MoSSe, P_{S} defect in a sheet, with 25% phosphorus by DFT (PBE) -> calculated largest energy gap near the Fermi level 1.222 eV, calculated occupied-unoccupied gap 0.000 eV
ScGeBi₃Te₇ (space group P3m1), neutral V_{Bi} defect (site 2 of 3), 36 atoms per supercell by DFT-LDA (remark: doubtful: the moment doesn't fit the electron count, so bands are partly filled on this k-mesh) -> calculated largest energy gap near the Fermi level 0.612 eV, calculated occupied-unoccupied gap 0.000 eV
ScAl₃O₆ (space group R3) by r²SCANh -> calculated largest energy gap near the Fermi level 6.821 eV, calculated occupied-unoccupied gap 6.821 eV
ordered Ga₁.₅Al₀.₅BP₃ (space group Cm) by DFT (PBEsol) -> calculated largest energy gap near the Fermi level 0.788 eV, calculated occupied-unoccupied gap 0.788 eV
InGaAlSb₃ (space group P1) by DFT (PBE) -> calculated largest energy gap near the Fermi level 0.217 eV, calculated occupied-unoccupied gap 0.217 eV
Ge2SSe (space group Pmn21) by r2SCAN meta-GGA -> calculated largest energy gap near the Fermi level 0.988 eV, calculated occupied-unoccupied gap 0.988 eV [expt.: Ge2SSe (alloy, Pnma): band gap 1.28 eV (optical absorption)]
ordered Cd₀.₅Zn₀.₅S (space group P3m1) by HSE06@PBE -> calculated largest energy gap near the Fermi level 2.443 eV, calculated occupied-unoccupied gap 2.443 eV
Cu2InAlO4 (space group C2/m), neutral H interstitial, under -0.5% of biaxial strain in the (001) plane (on the ordered crystal's own axes), 32-atom cell by HSE06 hybrid DFT (remark: doubtful) -> calculated largest energy gap near the Fermi level 1.428 eV
ZnO, Y_{Zn} defect, on 1 of 18 sublattice sites by PW91 -> calculated largest energy gap near the Fermi level 0.904 eV, calculated occupied-unoccupied gap 0.000 eV [expt.: undoped ZnO (wurtzite, P63mc): band gap 3.37 eV]
SnSi₅C₆ (space group P3m1), neutral Si_{Sn} defect, 48 atoms per supercell by HSE06@PBE -> calculated largest energy gap near the Fermi level 2.071 eV, calculated occupied-unoccupied gap 2.071 eV
MgCd₂SSe₂ (space group Imm2), As_{S} defect, ε_biaxial = -1.2%, strain plane (001) in the ordered-cell basis, doping level 1/5 by HSE06 hybrid DFT -> calculated largest energy gap near the Fermi level 1.161 eV, maximum local spin moment 0.261 μ_B
SiC₇ (space group P-43m), Ge_{C} defect (next to 3 C and 1 Si), on 1 of 28 sublattice sites by HSE06 hybrid DFT -> calculated largest energy gap near the Fermi level 2.829 eV, calculated occupied-unoccupied gap 2.829 eV